First-principles data

r2SCAN meta-GGA gives intermetallic ZnCu$_2$ (#139) a volume per atom of 12 Å^3/atom.
GGA-PBEsol gives InGaO3 (R-3) (+0.8% uniaxial strain along [0001]) a volume per atom of 11 Å^3/atom. When unstrained InGaO3 (P63/mmc) is measured, the volume is 11.42 Å³/atom (diffraction).
SevenNet-l3i5 (machine-learned potential) gives ordered Sn$_{0.25}$Ge$_{0.25}$Si$_{0.5}$O$_2$ (#44) (-1% (001) biaxial strain) a volume per atom of 9 Å^3/atom.
MACE-MPA-0 (machine-learned potential) gives potassium lithium lutetium chloride (K$_2$LiLuCl$_6$) (#166) a volume per atom of 28 Å^3/atom.